DFT results

Ga4PAs2Sb in P1 by PET-OMat-S (machine-learned potential) => volume 25 Å³/atom
ordered Hg0.2Cd0.8S in R3m by PET-OMat-S (machine-learned potential) => shear modulus (Hill average) 17.32 GPa, Young's modulus (Hill average) 46.82 GPa, elastic constant C11 77.28 GPa, elastic constant C12 44.18 GPa, elastic constant C13 35.90 GPa, elastic constant C33 86.08 GPa
cassiterite (tin dioxide), -1% biaxial strain parallel to (001) by PBE+D3(BJ) (remark: without LO-TO splitting) => top optical phonon 722 cm-1; vs experiment: unstrained SnO2 (P42/mnm): highest zone-centre phonon 781 cm⁻¹ (Raman)
Ag6ZnSn in Pmm2, -2.4% biaxial strain in the (100) plane by AM05 => density of states within about 0.2 eV of the Fermi level 0.319 states/eV per atom
GeBiSbTe4, sheet by GGA-PBE (remark: doubtful) => ionization energy 5.2 eV
InScO3 in P3m1, on the lattice of LuScO3 by LDA => mean electron mass 0.34 m_e
Pb2PtLi6 in P-62m by GGA-PBEsol => density of states within about 0.2 eV of the Fermi level 0.239 states/eV per atom
Pd5Fe3 in Pmm2 by GGA-PBE => density of states within about 0.2 eV of the Fermi level 0.801 states/eV per atom, spin polarisation near the Fermi level -63.28 %, largest spin moment on one atom 3.018 μB
AsGa2AlP4 in P-4m2 by BLYP => volume 24 Å³/atom
Tl2Co2Si2O7 in Ama2 by PBE+U => volume 15 Å³/atom
CuAu-type In0.5Ga0.5As by GGA-PBEsol (remark: without LO-TO splitting) => top optical phonon 237 cm-1
ordered Sc0.6Al0.4N in R-3m, +3% shear, axes [1-100] and [0001] by PET-OMat-S (machine-learned potential) => energy relative to the unstrained cell 3.637 meV/atom, shear stress 3.836 GPa
Ta4ZrC5 in C2/m, -1.2% biaxial strain parallel to (001) by LDA => density of states within about 0.2 eV of the Fermi level 0.287 states/eV per atom
Sn8AuPd in C222, -0.8% strain applied along the [010] axis by GGA-PBEsol => density of states within about 0.2 eV of the Fermi level 0.379 states/eV per atom, energy relative to the unstrained cell 0.325 meV/atom, uniaxial stress, positive in tension -0.532 GPa
AgCu3Ni2Sn2 in Pmm2, +0.75% uniaxial strain along [100] by r²SCAN => density of states within about 0.2 eV of the Fermi level 0.418 states/eV per atom, energy relative to the unstrained cell 0.206 meV/atom, uniaxial stress, positive in tension 0.613 GPa
Al2Ag2Co in R-3m, AFM, alternating (0001) planes by GGA-PBE => lattice constant a 2.864 Å, lattice constant c 32.20 Å, density 7.161 g/cm³, mean distance to the nearest neighbour 2.608 Å
Hf5ZrN6 in P2/m, -1% biaxial strain in the (001) plane by PET-OMat-S (machine-learned potential) => energy relative to the unstrained cell 2.967 meV/atom, mean in-plane stress, positive in tension -4.099 GPa
NbSeTe in P6_3mc by PBE+D3(BJ) => density 7.105 g/cm³, mean distance to the nearest neighbour 2.654 Å
Sn3N4 in I-43d by GGA-PBE => density 6.438 g/cm³, mean distance to the nearest neighbour 2.070 Å, lattice constant a 7.520 Å, mean distance from the Sn site to its 4 nearest neighbours 2.070 Å; vs experiment: Sn3N4 (γ, spinel, Fd-3m): density 7.42 g/cm³
SrCaScTcO6 in F-43m by GGA-PBEsol => density 4.930 g/cm³, mean distance to the nearest neighbour 2.105 Å, lattice constant a 7.904 Å, mean distance from the Tc site to its 6 nearest neighbours 1.918 Å
Al3NO3 in R-3m, with the lattice vectors of Ga3NO3 by HSE06@PBE => theoretical smallest direct gap 4.436 eV
GeSc2SeTe3 in Imm2, -1.6% strain applied along the [010] axis by r²SCAN => lattice constant a 5.799 Å, lattice constant b 5.725 Å, lattice constant c 11.66 Å, density 5.356 g/cm³, mean distance to the nearest neighbour 2.815 Å
Ga3ScO6 in Cm, +3% biaxial strain parallel to (001) by GGA-PBEsol => theoretical band gap 2.2 eV
Zr2TiSiO8 in Cmmm by GGA-PBEsol => mean electron mass 1.40 m_e
awaruite (Ni3Fe), +0.5% strain applied along the [001] axis by WC (remark: doubtful) => mean Fermi velocity 3.180 10⁵ m/s
CuSr2O2Br2 in I4/mmm, +2.4% biaxial strain parallel to (100) by PBE+D3(BJ)+U => theoretical band gap 0.0 eV
Al2Ga3As4Sb in R3m, +0.8% biaxial strain parallel to (0001) by GGA-PBEsol => volume 24 Å³/atom
VTaO5 in P2/m by GGA-PBEsol => energy of formation -2.5 eV/atom
ZnSnS2 in R3m, (0001) plane strained biaxially by +2.4%, remaining dimensions unchanged by rev-vdW-DF2 => mean distance to the nearest neighbour 2.468 Å, shortest distance from S to its first shell of neighbours 2.293 Å, longest distance from S to its first shell of neighbours 2.642 Å
Ni8Rh2GdSi2 in P4/nmm by PBE+U => largest spin moment on one atom 6.890 μB
NiCo3Si8 in Pm-3m, +1.6% strain applied along the [001] axis by PET-MAD-S 1.6 (machine-learned potential) => energy relative to the unstrained cell 1.242 meV/atom, uniaxial stress, positive in tension 2.054 GPa
cubic potassium niobate, +2.25% biaxial strain parallel to (001) by GW (G0W0@PBEsol) => theoretical smallest direct gap 3.132 eV